DFT results

Q: What does DFT (PBE) give for orthorhombic Co3NiSi8 [Pmmm, No. 47] (ε_[100] = +4.5%, uniaxial)?
A: The average DOS within approximately ±0.4 eV of the Fermi level is 0.290 states/eV per atom and the stress along the uniaxial loading direction (positive for tension) is 9.324 GPa.

Task: estimate the DFT (PBEsol) result for monoclinic Pt3Ni5Ge3Si5 [Pm, No. 6].
Answer: average DOS within approximately ±0.4 eV of the Fermi level 0.305 states/eV per atom

Task: estimate the GFN1-xTB (tight binding) result for orthorhombic Mo3ReS8 [Imm2, No. 44] ((010) plane strained biaxially by -1%).
Answer: average DOS within approximately ±0.4 eV of the Fermi level 0.247 states/eV per atom

Q: What does DFT (PBEsol) give for beta-Fe2PO5 [I41/amd] (+0.5% uniaxial strain along [110])?
A: The average DOS within approximately ±0.4 eV of the Fermi level is 0.529 states/eV per atom, the maximum spin magnetic moment on a single atom is 3.542 μB, the strain energy E_s is 0.179 meV atom⁻¹ and the stress along the uniaxial loading direction (positive for tension) is 0.879 GPa.
Experiment gives unstrained Fe2PO5 (Pnma) an ordered moment of 4.22 μB (for Fe, the larger of two iron sites, at 12.1 K).

Q: What does PBE+D3(BJ) give for trigonal Nb3ReS4Se4 [P3m1, No. 156] ((0001) plane strained biaxially by +2%) (remark: doubtful)?
A: The average DOS within approximately ±0.4 eV of the Fermi level is 0.660 states/eV per atom.

Q: What does PBE+D3(BJ) give for TaWMo2Se8 [P-6m2] (-1% biaxial strain in the (11-20) plane)?
A: The average DOS within approximately ±0.4 eV of the Fermi level is 0.204 states/eV per atom, the strain energy E_s is 1.786 meV atom⁻¹ and the avg. in-plane stress (+ = tension) is -1.325 GPa.

Q: What does LAK give for hexagonal HfMn2 [P63/mmc, No. 194] ((11-20) plane strained biaxially by +2%)?
A: The average DOS within approximately ±0.4 eV of the Fermi level is 1.066 states/eV per atom.

Q: What does DFT (PBEsol) give for hexagonal Ti3CrMo2N6 [P-6, No. 174]?
A: The average DOS within approximately ±0.4 eV of the Fermi level is 0.306 states/eV per atom, the spin polarization near E_F is 18.56 % and the maximum spin magnetic moment on a single atom is 0.456 μB.

Q: What does vdW-DF-cx give for rhombohedral CoNiSi4 [R-3m, No. 166] (ε_[0001] = -2.4%, uniaxial)?
A: The average DOS within approximately ±0.4 eV of the Fermi level is 0.217 states/eV per atom.

Q: What does DFT (r2SCAN) give for monoclinic Ta3V3B8 [Cm, No. 8] ((001) plane strained biaxially by -3.6%)?
A: The average DOS within approximately ±0.4 eV of the Fermi level is 0.327 states/eV per atom, the strain energy E_s is 53.67 meV atom⁻¹ and the avg. in-plane stress (+ = tension) is -26.11 GPa.

Task: estimate the DFT (r2SCAN) result for δ-MoN [P63mc, No. 186] (ε_[0001] = -2%, uniaxial) (remark: doubtful: the average over energy may be far from the value at the Fermi level itself, and can even change the other way).
Answer: average DOS within approximately ±0.4 eV of the Fermi level 0.353 states/eV per atom

Task: estimate the PBE+D3(BJ) result for hexagonal VSeS [P-6m2, No. 187] (in the unit cell of WSeS).
Answer: average DOS within approximately ±0.4 eV of the Fermi level 0.478 states/eV per atom, spin polarization near E_F -12.01 % and maximum spin magnetic moment on a single atom 0.724 μB